DFT results

Calculations on Heusler LiAg<sub>2</sub>Sn with rev-vdW-DF2 yield a formation energy from the elements of -0.17 eV/atom.
With PBEsol, we obtain for rock-salt lithium fluoride (+1% [001] uniaxial strain) a strain energy of 0.236 meV/atom.
With HSE06, we obtain for zinc-blende gallium phosphide in F-43m a calculated direct band gap of 2.897 eV. When GaP (F-43m) is measured, the smallest direct gap is 2.8 eV (zincblende, 0 K).
With r²SCAN, we obtain for trigonal magnesium zinc oxide (MgZnO<sub>2</sub>) in P3m1 (+3% [0001] uniaxial strain) (remark: doubtful) a hole eff. mass (directional harmonic avg.) of 0.877 m0.
With PBEsol, we obtain for Sc2InAlN4 in R3m an atomic volume of 10.8 Å^3/atom.
With PBEsol, we obtain for PdAsSe in P213 an average DOS within approximately ±0.4 eV of the Fermi level of 0.434 states/eV per atom, a Voigt–Reuss–Hill shear modulus of 41.39 GPa, a VRH Young's modulus of 110.8 GPa, an elastic constant C<sub>11</sub> of 189.2 GPa, an elastic constant C<sub>12</sub> of 77.81 GPa and an elastic constant C<sub>44</sub> of 33.88 GPa.
With PBE, we obtain for AlBN2 in P3m1 (+1.2% biaxial strain in the (10-10) plane) an atomic volume of 8.5 Å^3/atom.
With r²SCAN, we obtain for IrAu in P-6m2 an average DOS within approximately ±0.2 eV of the Fermi level of 0.956 states/eV per atom, an avg. Fermi velocity v<sub>F</sub> of 4.461 10⁵ m/s, a spin polarization near E<sub>F</sub> of -29.52 %, a max. atomic spin moment m<sub>s</sub> of 0.519 Bohr magnetons, an unscreened plasma energy averaged over polarisation directions of 6.837 eV and a bare in-plane plasma frequency ω<sub>p</sub>,ab of 7.066 eV.
With PBEsol, we obtain for rhombohedral aluminum hydride (AlH<sub>3</sub>) in R-3c a calculated density of 1.562 g/cm3, an average distance from each atom to its closest neighbor of 1.724 Å, a lattice constant a of 4.334 Å, a unit-cell parameter c of 11.77 Å and an average H-site bond length (2 nearest neighbors) of 1.724 Å. Experimentally, it has a density of 1.477 g/cm³ (α) and a = 4.449, c = 11.804 Å (α).
Calculations on gray tin (tin) (-1% [111] uniaxial strain) with PBE (remark: without LO-TO splitting) yield a highest Γ-point phonon frequency of 181 cm^-1. When Sn (alpha-Sn, diamond structure, Fd-3m) is measured, the highest zone-centre phonon is 197 cm⁻¹ (film, Raman spectroscopy).
Calculations on TaMo3 in Pm-3m with PBEsol yield an average DOS within approximately ±0.2 eV of the Fermi level of 1.521 states/eV per atom and an avg. Fermi velocity v<sub>F</sub> of 3.485 10⁵ m/s.
With r²SCAN, we obtain for cubic tungsten ruthenium silicide (WRuSi) in F-43m a formation energy from the elements of -0.20 eV/atom.
With PBE, we obtain for Mg2Ni3N in R-3m a calculated bandgap energy of 0.00 eV.
Calculations on cubic intermetallic LuLi in Pm-3m (keeping the LuAu lattice) with PET-MAD-S 1.6 (machine-learned potential) yield a Voigt–Reuss–Hill shear modulus of 27.52 GPa, a VRH Young's modulus of 74.34 GPa, an elastic constant C<sub>11</sub> of 109.2 GPa, an elastic constant C<sub>12</sub> of 69.82 GPa, an elastic constant C<sub>44</sub> of 34.44 GPa and a Poisson's ratio ν<sub>H</sub> in the Hill approximation of 0.351.
With r²SCAN, we obtain for fcc Ca in Fm-3m (at 2 GPa) a 300 K electron mean free path of 18.17 nm.
With PW91, we obtain for delta-AuSn in P63/mmc a calculated bandgap energy of 0.00 eV. Measurements on AuSn (P63/mmc) find a band gap of 0 eV (B8_1, a metal, no gap).
Calculations on cubic hafnium nickel tin germanide (Hf<sub>4</sub>Ni<sub>4</sub>SnGe<sub>3</sub>) in P-43m with PET-OMAD-S (machine-learned potential) yield a Voigt–Reuss–Hill shear modulus of 73.90 GPa, a VRH Young's modulus of 188.6 GPa, a highest zone-center phonon frequency of the computed cell of 255.6 cm^-1, a HfNiSn–HfNiGe mixing energy (F-43m endmembers as reference) of 18.54 meV/atom, a Poisson's ratio ν<sub>H</sub> in the Hill approximation of 0.276 and an aggregate compressional wave velocity V<sub>P</sub> of 4.742 km s⁻¹.
With PW91, we obtain for trigonal indium gold palladium antimonide (InAuPdSb) in P3m1 a formation energy from the elements of -0.33 eV/atom.
Calculations on tetragonal gallium yttrium nitride (GaYN<sub>2</sub>) in P-4m2 with PBEsol yield a minimum optical phonon frequency ω<sub>min</sub> at the Γ point (imaginary modes negative) of 162.2 cm^-1, a mean high-frequency relative permittivity of 7.201 and a long-wavelength refractive index n<sub>∞</sub> averaged over polarisation directions of 2.683.
With PBEsol, we obtain for hcp zinc (pressurized to 12 GPa) a volume strain ε<sub>V</sub> of -10.61 %.
With PBEsol, we obtain for A15 Nb<sub>3</sub>Ir a lattice constant a of 5.113 Å, a calculated density of 11.70 g/cm3 and an average distance from each atom to its closest neighbor of 2.632 Å. Experiment gives Nb3Ir (Pm-3n) a = 5.139 Å (A15) and a density of 11.52 g/cm³.
Calculations on hexagonal beryllium hafnium silicide (BeHfSi) in P6<sub>3</sub>/mmc with HSEsol yield a calculated bandgap energy of 0.00 eV.
With GLLB-SC, we obtain for sinoite (disilicon dinitride oxide) (+2% [010] uniaxial strain) a calculated direct band gap of 7.972 eV.
Calculations on tetragonal Sb<sub>2</sub>AlP<sub>3</sub> in I-4m2 with PBEsol yield a formation energy from the elements of 0.14 eV/atom.
With PBEsol, we obtain for Ti<sub>2</sub>CS MAX phase (under biaxial strain of +2% in the (0001) plane, other dimensions fixed) a resistivity ρ at 300 K of 18.1 μΩ-cm. In the lab, unstrained Ti2CS (MAX phase, P63/mmc) shows a resistivity of 52 μΩ cm (300 K, residual resistivity ratio 2.3).
Calculations on tetragonal tungsten tantalum niobium carbide (WTaNb<sub>2</sub>C<sub>4</sub>) in P4/mmm (keeping the HfTaNb<sub>2</sub>C<sub>4</sub> lattice) with PBEsol yield an average distance from each atom to its closest neighbor of 2.241 Å and an average W-site bond length (6 nearest neighbors) of 2.241 Å.
With PBE0, we obtain for Al2AsSb in P-4m2 (at 4 GPa) a calculated direct band gap of 1.957 eV.
Calculations on tetragonal tantalum niobium carbide (Ta<sub>3</sub>NbC<sub>4</sub>) in I4/mmm with PBEsol yield a minimum optical phonon frequency ω<sub>min</sub> at the Γ point (imaginary modes negative) of 139.2 cm^-1.
With PBE, we obtain for hexagonal tantalum vanadium nitride (TaVN<sub>2</sub>) in P-6m2 (keeping the TaNbN<sub>2</sub> lattice) (remark: doubtful) an average DOS within approximately ±0.2 eV of the Fermi level of 0.084 states/eV per atom.
Calculations on cubic intermetallic Nb<sub>3</sub>W in Fm-3m with PBEsol yield an atomic volume of 16.9 Å^3/atom.
Calculations on monoclinic GaAl<sub>2</sub>P<sub>2</sub>Sb in Cm with PET-OMat-S (machine-learned potential) yield a Voigt–Reuss–Hill shear modulus of 39.49 GPa, a VRH Young's modulus of 98.80 GPa, a Poisson's ratio ν<sub>H</sub> in the Hill approximation of 0.251, an empirically estimated Vickers hardness of 5.964 GPa, an aggregate compressional wave velocity V<sub>P</sub> of 5.738 km s⁻¹ and a transverse elastic wave velocity in the polycrystal of 3.309 km s⁻¹.
With r²SCAN, we obtain for tetragonal titanium molybdenum germanide (TiMoGe<sub>2</sub>) in P4mm a ⟨ρλ⟩ (orientational average) of 11.93 10⁻¹⁶ Ω m², a basal-plane ρλ of 8.916 10⁻¹⁶ Ω m², a ρλ along the c-axis of 36.91 10⁻¹⁶ Ω m², a Poisson's ratio ν<sub>H</sub> in the Hill approximation of 0.268, an aggregate compressional wave velocity V<sub>P</sub> of 6.005 km s⁻¹ and a transverse elastic wave velocity in the polycrystal of 3.381 km s⁻¹.